{"compound": "CdBa2O3", "space_group": "#71", "method": "HSE06", "calculated band gap [eV]": 1.82}
{"compound": "NiYSi3(010) surface", "space_group": "#65", "method": "r2SCAN", "remark": "on (010), nearest to Si", "barrier to splitting gaseous H2 in r2SCAN [eV]": 0.07, "transition-state energy for splitting H2 in r2SCAN [eV]": 0.07}
{"compound": "Al3FeMn2(103) surface", "space_group": "#123", "method": "r2SCAN", "adsorption energy of O by r2SCAN [eV]": -1.275}
{"compound": "Pt3Ni7", "space_group": "#25", "system": "Ga_{i} defect", "method": "r2SCAN", "remark": "with one Pt atom pushed out of its site, with the framework broken", "binding energy of one added Ga atom [eV]": -1.40}
{"compound": "VTiI6", "space_group": "#146", "method": "HSE06", "calculated band gap [eV]": 1.28}
{"compound": "ZnAg2GeTe4", "space_group": "#121", "method": "HSE06", "calculated least direct gap [eV]": 0.32, "calculated band gap with spin-orbit coupling [eV]": 0.06}
{"compound": "filled skutterudite SnCo4Sb12", "method": "r2SCAN+rVV10", "volume [Å³ per atom]": 22.2}
{"compound": "In2La3", "space_group": "#71", "method": "r2SCAN", "shear modulus [GPa]": 21, "Young's modulus [GPa]": 55}
{"compound": "InTe2Se", "space_group": "#11", "method": "rev-vdW-DF2", "magnetic moment [μB per atom]": 0.00}
{"compound": "CdZr2N", "space_group": "#194", "system": "non-spin-polarized", "method": "r2SCAN", "volume [Å³ per atom]": 17.6}
{"compound": "La12Ni6Zn", "space_group": "Im-3", "method": "r2SCAN", "shear modulus [GPa]": 13, "Young's modulus [GPa]": 36}
{"compound": "Sn6In10S21", "space_group": "#1", "method": "r2SCAN", "density [g/cm³]": 4.91, "energy above competing phases [meV/atom]": 21, "cohesive energy [eV/atom]": 3.51, "experiment": "Sn6In10S21 (phase not stated): density 5.12 g/cm³ (single crystal, experimental density)"}
{"compound": "ThGeO4", "space_group": "I41/a", "system": "(110) surface", "method": "r2SCAN", "surface energy [J/m²]": 1.25}
{"compound": "AlAu4Cu3(114) surface", "space_group": "#139", "method": "r2SCAN", "surface energy [J/m²]": 1.11}
{"compound": "Sc3N2", "space_group": "#166", "system": "neutral V_{N} defect, nitrogen-rich environment", "method": "r2SCAN", "formation energy [eV]": 4.82}
{"compound": "WBi17Y6O36", "space_group": "#1", "method": "r2SCAN", "formation energy [eV per atom]": -1.90}
{"compound": "InZn2PN4", "space_group": "#7", "method": "a hybrid's calculation of manganese's light (HSE06 ΔSCF on r2SCAN+U's structure, scaled to measurement)", "energy of Mn²⁺'s emission [eV]": 2.058}
{"compound": "CoHf3", "space_group": "#63", "method": "PBEsol", "magnetic moment [μB per atom]": 0.00}
{"compound": "LaGaTe2", "space_group": "Cmcm", "system": "neutral La vacancy, La-rich", "method": "r2SCAN+rVV10", "formation energy [eV]": 4.71}
{"compound": "ZnCu2Hf", "space_group": "#225", "method": "r2SCAN", "formation energy [eV per atom]": -0.21}
{"compound": "V4SiC2", "space_group": "P63/mmc", "method": "r2SCAN", "density [g/cm³]": 5.54, "cohesive energy [eV/atom]": 6.09, "states at Fermi level [per eV per atom]": 0.514}
{"compound": "inverse spinel FeMn2O4", "space_group": "#74", "method": "r2SCAN", "density [g/cm³]": 5.00, "energy above competing phases [meV/atom]": 19, "cohesive energy [eV/atom]": 5.13, "states at Fermi level [per eV per atom]": 0.06}
{"compound": "SnPb3Te4(110) surface", "space_group": "#123", "method": "HSE06, as a correction to r2SCAN+rVV10", "ionisation energy by HSE06 [eV]": 4.07, "electron affinity by HSE06 at the most stable face [eV]": 3.56}
{"compound": "Ti7Cr8YF48", "space_group": "#2", "method": "r2SCAN+U", "density [g/cm³]": 3.47, "energy above competing phases [meV/atom]": 12}